Simulation summary

Within PBEsol, rock-salt LaSb in Fm-3m is found to have a ν_H of 0.269, a longitudinal sound velocity v_l (polycrystalline) of 3.929 km/s, a transverse acoustic velocity v_T in polycrystalline form of 2.209 km/s and a Θ_D (elastic) of 226.9 K. Experiment gives LaSb (Fm-3m) a Debye temperature of 211 K.
Within PBEsol, CdHf₃N₄ in Pm3̄m is found to have a ν_H of 0.257, a longitudinal sound velocity v_l (polycrystalline) of 6.011 km/s, a transverse acoustic velocity v_T in polycrystalline form of 3.437 km/s and a Θ_D (elastic) of 499.8 K.
Within PBEsol, MgTaF₆ in Fm3̄m is found to have a ν_H of 0.323, a longitudinal sound velocity v_l (polycrystalline) of 5.362 km/s, a transverse acoustic velocity v_T in polycrystalline form of 2.739 km/s and a Θ_D (elastic) of 366.3 K.
Within PET-OMAD-S (machine-learned potential), CoAl2 in Fm-3m is found to have a ν_H of 0.267, a longitudinal sound velocity v_l (polycrystalline) of 6.813 km/s, a transverse acoustic velocity v_T in polycrystalline form of 3.842 km/s and a Θ_D (elastic) of 519.0 K.
BaRaCaWO₆ in F4̄3m was studied in PBEsol+D3(BJ), where its ν_H equals 0.266, its longitudinal sound velocity v_l (polycrystalline) equals 5.395 km/s, its transverse acoustic velocity v_T in polycrystalline form equals 3.046 km/s and its Θ_D (elastic) equals 413.6 K.
Within PBEsol, Hf₃TiCN₃ in Pm3̄m is found to have a ν_H of 0.226, a longitudinal sound velocity v_l (polycrystalline) of 6.688 km/s, a transverse acoustic velocity v_T in polycrystalline form of 3.978 km/s and a Θ_D (elastic) of 587.0 K.
Within PET-OMAD-S (machine-learned potential), rocksalt indium phosphide is found to have a ν_H of 0.296, a longitudinal sound velocity v_l (polycrystalline) of 4.689 km/s, a transverse acoustic velocity v_T in polycrystalline form of 2.523 km/s and a Θ_D (elastic) of 307.1 K. Experiment gives InP (F-43m) a Poisson's ratio of 0.292 (isotropic average of measured elastic constants), a longitudinal speed of sound of 5.13 km/s, a transverse speed of sound of 3.1 km/s and a Debye temperature of 425 K (quoted as acoustic-phonon Debye temperature, approximate).
Within PBEsol, A15 Zr₃Sn is found to have a ν_H of 0.330, a longitudinal sound velocity v_l (polycrystalline) of 4.726 km/s, a transverse acoustic velocity v_T in polycrystalline form of 2.382 km/s and a Θ_D (elastic) of 285.8 K.